Within r²SCAN+rVV10, CaSnO3 (space group Imma) is found to have a theoretical smallest direct gap of 3.083 eV.
Within DFT (PBEsol), orthorhombic TaCa2KO5 (space group #71) is found to have a theoretical smallest direct gap of 3.303 eV.
Within DD-RSH-CAM, monoclinic scandium tantalate (ScTaO4) (space group #15) is found to have a theoretical smallest direct gap of 6.668 eV.
monoclinic scandium(III) selenide (Sc2Se3) (space group #12) was studied in HSE06 hybrid DFT, where its theoretical smallest direct gap equals 2.164 eV. In experiments on Sc2Se3 (Fddd), the band gap is 2.13 eV.
Within DFT (PBEsol), Cs2CuAuCl6 (space group I4/mmm) (remark: doubtful: two programs disagree under PBEsol) is found to have a theoretical smallest direct gap of 0.512 eV.
tetragonal magnesium acetylide (MgC2) (space group #136) was studied in mBJ, where its theoretical smallest direct gap equals 3.416 eV.
Within HSEsol, CdAlAsSe (space group R3m) is found to have a theoretical smallest direct gap of 1.837 eV.
rhombohedral IGZO (InGaZnO4) (space group #160) (+2% biaxial strain in the (0001) plane, other dimensions held) was studied in HSE06 hybrid DFT, where its theoretical smallest direct gap equals 2.804 eV. Experiment gives unstrained InGaZnO4 (R-3m) a band gap of 3.27 eV (powder, optical gap).
Within r2SCAN meta-GGA, Zn3S2Te (space group P3m1) (-1% biaxial strain in the (0001) plane) is found to have a theoretical smallest direct gap of 0.724 eV.
tetragonal ordered CdS0.5Se0.5 (space group #122) was studied in HSE06 hybrid DFT, where its theoretical smallest direct gap equals 1.773 eV.
Within HISS+SOC, tetragonal TaSbO5 (space group #129) is found to have a theoretical smallest direct gap of 5.489 eV.
TiSi3C4 (space group P3m1) (+2.4% uniaxial strain along [0001], other dimensions held) was studied in HSE06 hybrid DFT, where its theoretical smallest direct gap equals 2.057 eV.